With DFT-r2SCAN, we obtain for cubic Hf3ZrRu4Sb4 (P-43m, No. 215) a volume of 21 Å3/atom.
Calculations on rhombohedral AgCNS (R3m, No. 160) with DFT-PBEsol yield a theoretical electronic band gap of 2.1 eV. Experiment gives AgCNS (C2/c) a band gap of 3.4 eV (powder, nanostructure, diffuse reflectance).
Calculations on orthorhombic CsRbNa2Ti2O6 (Amm2, No. 38) ([100] axis strained uniaxially by +3.6%) with MACE-MPA-0 (machine-learned potential) yield an E_strain of 11.27 meV/atom and a uniaxial stress (tension positive) of 6.123 GPa.
Calculations on tetragonal TaPd2Ni (P4/mmm, No. 123) with DFT-r2SCAN yield a ρ of 13.13 g/cm3, an average nearest-neighbor distance of 2.708 Å, an a of 3.830 Å, a unit cell dimension c of 3.901 Å and a Pd-site bond length averaged over the 12 nearest neighbours of 2.725 Å.
Calculations on TiNi5Sb (P4/mmm) with DFT-HSE06 yield an E_f of -0.3 eV per atom.
Calculations on tetragonal LaNiZn (P4/nmm, No. 129) with DFT-PBEsol (remark: without LO-TO splitting) yield an ω_max(Γ) of 187 1/cm.
With DFT-PBEsol, we obtain for triclinic Zr3CuAu2Ga3Sn3 (P-1, No. 2) a polycrystalline longitudinal elastic wave velocity v_l of 4.255 km/s, a polycrystalline shear wave velocity of 2.130 km/s and an elastic Debye temperature θ_D of 269.6 K.
With GFN1-xTB (tight binding), we obtain for Ga3AlNAs3 (Pmm2) (remark: without LO-TO splitting) an ω_max(Γ) of 378 1/cm.
With DFT-r2SCAN, we obtain for trigonal Pt3CuAl2 (P3m1, No. 156) a volume of 15 Å3/atom.
With DFT-PBEsol, we obtain for rhombohedral MgZn4S4Se (R3m, No. 160) a harmonic average of the effective mass of holes over crystal directions of 0.566 mₑ, a VRH shear modulus G of 27.91 GPa, an E_Hill of 73.93 GPa, an elastic stiffness coefficient c11 of 111.5 GPa and an elastic stiffness coefficient c12 of 53.38 GPa.
With HSE06+BSE, we obtain for cubic strontium chloride a binding energy of the lowest zero-momentum exciton of 0.753 eV and a n(589 nm) with excitonic effects of 1.849. Measurements on it find a refractive index of 1.65 (at 589 nm).
Calculations on Ga3AlAsSb3 (P3m1) (-1% uniaxial strain along [11-20]) with DFT (LDA) yield a theoretical electronic band gap of 0.0 eV.
With DFT-HSE06, we obtain for L12 zirconium trialuminide (Pm-3m, No. 221) a theoretical electronic band gap of 0.0 eV. In experiments on ZrAl3 (tetragonal, I4/mmm), the band gap is 0 eV (a metal, no gap).
Calculations on rhombohedral CdIn4P4Se (R3m, No. 160) with MACE-MPA-0 (machine-learned potential) yield a volume of 27 Å3/atom.
Calculations on cubic Hf2RuPd (Fm-3m, No. 225) with DFT-r2SCAN yield a volume of 17 Å3/atom.
Calculations on orthorhombic ScPtNiCu (Pmmm, No. 47) with DFT-PBEsol yield an E_f of -0.7 eV per atom.
With r2SCAN+SOC, we obtain for SrMgCu2Zn2 (P-3m1) (on the lattice of SrMgAu2Zn2) a N(E) within ~0.2 eV of E_F of 0.416 states/eV per atom.
Calculations on monoclinic Lu4S2TeSeH4 (C2/m, No. 12) with PET-OMAD-S (machine-learned potential) (remark: without LO-TO splitting) yield an ω_max(Γ) of 1169 1/cm.
With PET-OMat-S (machine-learned potential), we obtain for monoclinic HgAl2PbBr4 (C2/m, No. 12) (remark: without LO-TO splitting) an ω_max(Γ) of 281 1/cm.
Calculations on Cu2HgSnS4 (I-42m) (+1% uniaxial strain along [110]) with DFT-PBEsol yield a softest optical mode frequency at q = 0 (negative if unstable) of 44.60 1/cm.
Calculations on monoclinic V2MoRuN2 (C2, No. 5) with PET-MAD-S 1.6 (machine-learned potential) yield a volume of 11 Å3/atom.
With M06-SX, we obtain for Ga2AsSb (Pmm2) (on the lattice of Al2AsSb) a theoretical smallest valence-to-conduction band gap at the same k-point of 0.553 eV. When unstrained GaAs0.5Sb0.5 (alloy, F-43m) is measured, the band gap is 0.81 eV.
With DFT-HSE06, we obtain for monoclinic CsRbBi2S4 (C2, No. 5) a shortest Cs nearest-neighbour distance of 3.496 Å and a maximum distance from Cs to its first-shell neighbors of 3.506 Å.
With DFT-r2SCAN, we obtain for orthorhombic MgCd2ZnS4 (Pmm2, No. 25) a harmonic average of the effective mass of holes over crystal directions of 0.464 mₑ.
Calculations on tetragonal Cd2GeSiAs4 (I-4, No. 82) with DFT-r2SCAN yield an average electron effective mass of 0.05 mₑ.
Calculations on monoclinic Sr2YAgSe4 (P2/m, No. 10) (external pressure of 2 GPa) with GW (G₀W₀@HSE06) yield a theoretical smallest valence-to-conduction band gap at the same k-point of 2.579 eV.
Calculations on monoclinic GaB3P4 (Cm, No. 8) with PET-OMAD-S (machine-learned potential) yield a polycrystalline longitudinal elastic wave velocity v_l of 8.677 km/s, a polycrystalline shear wave velocity of 5.266 km/s and an elastic Debye temperature θ_D of 728.3 K.
Calculations on trigonal Ta3ZrW2C3 (P3m1, No. 156) with PET-OMat-S (machine-learned potential) (remark: doubtful: the cell is unstable against strain in DFT) yield a VRH shear modulus G of 110.7 GPa, an E_Hill of 286.6 GPa, an elastic stiffness coefficient c11 of 421.1 GPa, an elastic stiffness coefficient c12 of 126.8 GPa, an elastic stiffness coefficient c13 of 139.6 GPa and an elastic stiffness coefficient c33 of 439.7 GPa.
With vdW-DF3-opt2, we obtain for rhombohedral Ag5Sn (R32, No. 155) a N(E) within ~0.2 eV of E_F of 0.273 states/eV per atom.
With MACE-MPA-0 (machine-learned potential), we obtain for LaGaZn (C2/m) a VRH shear modulus G of 32.64 GPa, an E_Hill of 81.40 GPa, a Hill-averaged Poisson ratio of 0.247, a polycrystalline longitudinal elastic wave velocity v_l of 3.825 km/s, a polycrystalline shear wave velocity of 2.217 km/s and an elastic Debye temperature θ_D of 258.2 K.
With DFT-r2SCAN, we obtain for cubic NbCo4Al (F-43m, No. 216) ([001] axis strained uniaxially by +1.5%) (remark: without LO-TO splitting) an ω_max(Γ) of 396 1/cm.
With DFT-r2SCAN, we obtain for SrCa2P2 (P-3m1) a bulk modulus K of 44 GPa.